Task: estimate the LDA result for a S atom occupying a N lattice site (S$_{\mathrm{N}}$) (site 1 of 6) in trigonal In$_{2}$AlN$_{3}$ (P3m1, No. 156) (1 in every 18 substituted).
Answer: calculated gap between filled and empty levels 0.000 eV

Task: estimate the r²SCAN result for the (11$\bar{2}$0) facet of hexagonal AuCu (P$\bar{6}$m2, No. 187) (thickness t = 8.6 Å).
Answer: work function 4.82 eV

Task: estimate the PBE result for the neutral Ni vacancy (V$_{\mathrm{Ni}}$) in triclinic NiAl$_{7}$ (P$\bar{1}$, No. 2) (32-atom cell, Al-rich growth conditions) (remark: doubtful: it includes the strain energy of another functional's geometry).
Answer: formation energy 0.67 eV

Task: estimate the PBEsol result for the (010) facet of anticotunnite Na$_{2}$S (thickness t = 8.6 Å).
Answer: ionization potential 3.99 eV

Q: What does r²SCAN+D3(BJ) give for rhombohedral Sb$_{2}$SeTe$_{2}$ (R3m, No. 160)?
A: The lattice constant a is 4.199 Å and the lattice constant c is 30.05 Å.

Q: What does optB86b-vdW give for a Bi atom occupying a Se lattice site (Bi$_{\mathrm{Se}}$) (site 1 of 4) in trigonal WMoSe$_{2}$Te$_{2}$ (P3m1, No. 156) (1 in every 16 substituted) (remark: doubtful: it includes the strain energy of another functional's geometry)?
A: The substitution energy is 2.25 eV.

Task: estimate the r²SCAN result for monoclinic Y$_{3}$LuO$_{6}$ (Cm, No. 8).
Answer: volume 13.3 Å³ per atom

Experimentally, Ta2Ni (I4/mcm) has a volume of 15.69 Å³/atom (diffraction).
Q: What does PBE give for CuAl2-type Ta$_{2}$Ni?
A: The volume is 15.7 Å³ per atom.

Task: estimate the PBEsol result for the (001) facet of tetragonal scheelite BiVO$_{4}$ (thickness t = 8.7 Å).
Answer: surface energy 0.46 J/m²

Q: What does TPSS give for trigonal Al$_{3}$SbAs$_{2}$ (P3m1, No. 156)?
A: The calculated widest gap near the Fermi level is 0.828 eV and the calculated gap between filled and empty levels is 0.828 eV.

Q: What does PBEsol give for tetragonal K$_{2}$Li$_{2}$HfTiN$_{4}$ (I$\bar{4}$2m, No. 121) (remark: doubtful: it includes the strain energy of another functional's geometry)?
A: The energy of mixing from KLiTiN2 and KLiHfN2 in the P-4m2 structure is 5.778 meV/atom.

Task: estimate the PET-OMat-S (machine-learned potential) result for a P atom occupying a S lattice site (P$_{\mathrm{S}}$) (6-fold site) in orthorhombic CsFeS$_{2}$ (Imm2, No. 44) (1 in every 16 substituted) (remark: doubtful).
Answer: substitution energy 1.00 eV

Q: What does PBE give for the neutral Te vacancy (V$_{\mathrm{Te}}$) in a sheet of MoSTe (+1% in-plane biaxial strain, 36-atom supercell) (remark: doubtful)?
A: The electron affinity is 3.90 eV.

When Rh (Fm-3m) is measured, the vacancy formation energy is 1.71 eV.
Task: estimate the MEAM (force field) result for a neutral Rh vacancy in Rh (Fm-3m) (27-atom cell, from the pure elements).
Answer: formation energy 2.70 eV

Q: What does vdW-DF-cx give for a neutral Li interstitial defect (Li$_{\mathrm{i}}$) in monoclinic Ge$_{2}$Si$_{3}$ (Cm, No. 8) (supercell of 30 atoms)?
A: The calculated widest gap near the Fermi level is 0.643 eV and the calculated gap between filled and empty levels is 0.000 eV.

Q: What does PBE give for a neutral Ge antisite on the Si site (Ge$_{\mathrm{Si}}$) (site 2 of 2) in monoclinic Sn$_{3}$GeSi$_{2}$N$_{8}$ (Pm, No. 6) (28-atom cell, μ$_{i}$ = μ$_{i}$(pure element))?
A: The formation energy is 2.03 eV.

Task: estimate the r²SCAN result for the (10$\bar{1}$0) facet of hexagonal TiCoSi (P$\bar{6}$2m, No. 189) (thickness t = 10.4 Å).
Answer: work function 3.98 eV

Q: What does rev-vdW-DF2 give for a sheet of SrPbPI (R3m) (1 layer)?
A: The calculated smallest direct gap is 1.122 eV.

Task: estimate the PBEsol result for the (110) facet of chalcopyrite CdGeAs$_{2}$ (thickness t = 12.6 Å).
Answer: ionization potential 4.99 eV

Task: estimate the MACE-MPA-0 (machine-learned potential) result for rhombohedral CdSnP$_{2}$ (R3m, No. 160).
Answer: elastic constant C44 13.33 GPa

Q: What does PBE give for a neutral Si-on-Sn antisite in Sn2SiGeO8 (Immm) (24-atom cell)?
A: The calculated widest gap near the Fermi level is 0.605 eV and the calculated gap between filled and empty levels is 0.605 eV.

Q: What does LDA give for rhombohedral CsRbIn$_{2}$Br$_{3}$F$_{3}$ (R3m, No. 160)?
A: The formation energy is -2.03 eV per atom.

Q: What does WC give for the (11-20) surface of CdZnSe2 (R3m) (6.2 Å film)?
A: The electron affinity is 4.00 eV.

Q: What does PET-MAD-S 1.6 (machine-learned potential) give for orthorhombic Ta$_{2}$W$_{2}$Mo (Fmm2, No. 42)?
A: The formation energy is -0.03 eV per atom.